Computed values

Ga8PAs7 [Cm] / GFN1-xTB (tight binding) / average volume per atom 23.8 Å³ per atom
Pt2GeSi [Pmn21], (100) surface, 5.4 Å film / DFT-PBEsol / surface energy γ 1.52 J/m2
Fe₂BaSe₃ [Pnma], (001) slab, film 8.9 angstroms in thickness / DFT (r2SCAN) (remark: not the ground state; doubtful) / workfunction 4.06 eV
NaBiS2 [Fdd2] / PET-MAD-S 1.6 (machine-learned potential) / average volume per atom 23.9 Å³ per atom
ordered CdSe₀.₃₇₅Te₀.₆₂₅ [Pm], indium incorporated on the cadmium sublattice (In_Cd) (site 6 of 8), x_In = 6.25% / DFT (r2SCAN) (remark: doubtful: the moment doesn't fit the electron count, so bands are partly filled on this k-mesh) / net spin magnetization integrated over the cell 0.672 μ_B / maximum local spin moment 0.138 μ_B
boron monoarsenide [P6₃/mmc], 2D slab, 3 ML / vdW-DF-cx (remark: doubtful: the gap is so narrow that the bands may be crossed or inverted) / theoretical smallest direct gap 0.031 eV [lab value: bulk BAs (zinc blende, F-43m): smallest direct gap 4.12 eV (300 K, spectroscopic ellipsometry)]
Al₃Cu [R3̄m], (010) slab, film 8.4 angstroms in thickness / PET-OMat-S (machine-learned potential) / surface energy γ 1.01 J/m2
hexagonal vanadium disilicide, (0001) slab, film 10.5 angstroms in thickness / DFT (r2SCAN) / average DOS within approximately ±0.2 eV of the Fermi level 0.413 states/eV per atom / electron spin polarization in an energy window around EF -11.08 % / maximum local spin moment 1.376 μ_B
Fe₂VTi [P4/mmm] / DFT-PBE / average DOS within approximately ±0.2 eV of the Fermi level 0.868 states/eV per atom / mean Fermi velocity ⟨vF⟩ 2.762 10⁵ m/s / electron spin polarization in an energy window around EF 61.85 % / maximum local spin moment 0.788 μ_B
3R-moly disulfide, 2D slab, 3 ML / DFT (r2SCAN) (remark: doubtful) / EA 4.23 eV [lab value: MoS2 (P63/mmc): electron affinity 4 eV]
AlB2-type magnesium diboride, (112̄0) slab, film 6.1 angstroms in thickness / vdW-DF-cx / workfunction 4.17 eV
W₃Cr [Fm3̄m] / DFT-PBE / formation energy 0.06 eV per atom
Zn₂CdO₃ [P3m1], neutral oxygen vacancy defect (Vac_O) (next to 1 Cd and 3 Zn), 24-atom supercell / PBE0@PBE / theoretical widest gap in the density of states around EF 2.423 eV / theoretical electronic gap between occupied and empty levels 2.423 eV
chromic chloride [P3₂12], neutral chlorine vacancy defect (Vac_Cl) (site 2 of 3), supercell size: 24 atoms, chemical potential limit: Cl-rich / DFT (LDA) (remark: doubtful: it includes the strain energy of another functional's geometry) / energy of formation 2.99 eV
V₂Ti₄ZrHfSi₈ [Cmmm] / DFT-PBEsol / ρ 5.628 g/cm³ / average nearest-neighbor distance ⟨dNN⟩ 2.568 Å / lattice parameter a 7.174 Å / unit cell dimension b 8.583 Å / cell parameter along the c axis 7.550 Å / average distance from Zr to its 12 nearest neighbors 2.803 Å
In₆PAs₃Sb₂ [P3m1] / PET-OMat-S (machine-learned potential) / formation energy -0.01 eV per atom
BiSbSeTe₂ [R3m], 2D slab, 2 ML / PBE+D3(BJ) (remark: doubtful) / EA 5.02 eV
Sr₄H₃F₅ [P4̄3m] / PET-MAD-S 1.6 (machine-learned potential) / Voigt–Reuss–Hill shear modulus 33.57 GPa / Hill-averaged Young's modulus 84.61 GPa / Γ-point frequency of the computational cell's topmost phonon branch 928.7 1/cm / energy relative to the composition-weighted average of SrF₂ and SrH₂ in their Fm3̄m forms -2.015 meV per atom / νH 0.260 / polycrystalline longitudinal sound velocity 5.194 km s⁻¹
Ni2GeSi [P21], (100) surface, 9.1 Å film / DFT (LDA) / workfunction 4.85 eV
Ga₃P₂As [I4̄m2], (100) slab, film 7.7 angstroms in thickness / HSE06@PBE / EA 3.83 eV
FeB-type titanium monosilicide, (010) slab, film 5.4 angstroms in thickness / DFT (LDA) / workfunction 4.34 eV
WN2 [Fd-3m], C substituting for N, 1 in 16 / DFT-PBE / maximum local spin moment 0.243 μ_B
dicopper antimonide [P4/nmm] / DFT-PBE / average DOS within approximately ±0.2 eV of the Fermi level 0.308 states/eV per atom
PbFe₄As [P4mm] / DFT-PBEsol / theoretical Eg 0.00 eV
InHg₂AgY₄ [R3̄m], (112̄0) slab, film 10.3 angstroms in thickness / DFT (LDA) / average DOS within approximately ±0.2 eV of the Fermi level 1.155 states/eV per atom
ZrTiC2 [R-3m], neutral Ti-on-Zr antisite, 28-atom cell, from the pure elements / SevenNet-0 (machine-learned potential) / energy of formation -0.08 eV
MoTaS₂Se₂ [P6̄m2], arsenic incorporated on the selenium sublattice (As_Se), 1/8 substitution / DFT (LDA) (remark: doubtful) / average DOS within approximately ±0.4 eV of the Fermi level 0.515 states/eV per atom
ordered Ge₀.₇Si₀.₃ [R3m], neutral germanium vacancy defect (Vac_Ge) (site 7 of 7), 30-atom supercell / GFN1-xTB (tight binding) / theoretical electronic gap between occupied and empty levels 0.000 eV
Na3As-type trilithium phosphide, germanium incorporated on the phosphorus sublattice (Ge_P), doped with 25% germanium and biaxially strained by +2% in the (0001) plane / DFT-PBEsol / lattice parameter a 4.314 Å / cell parameter along the c axis 7.671 Å / average distance from the dopant site to its 11 nearest neighbors 2.731 Å / per-atom volume change ΔV/V0 2.328 %
Co₂RhAl [Pmmm] / DFT-PBEsol / magnetic moment 0.61 μB per atom
MgCu2-type Mo₂Hf, neutral molybdenum vacancy defect (Vac_Mo), supercell size: 24 atoms, chemical potential limit: Hf-rich / SevenNet-l3i5 (machine-learned potential) / energy of formation 1.67 eV
orthorhombic nickel monogermanide / DFT-PBEsol / average volume per atom 13.1 Å³ per atom [lab value: volume 13.40 Å³/atom (diffraction)]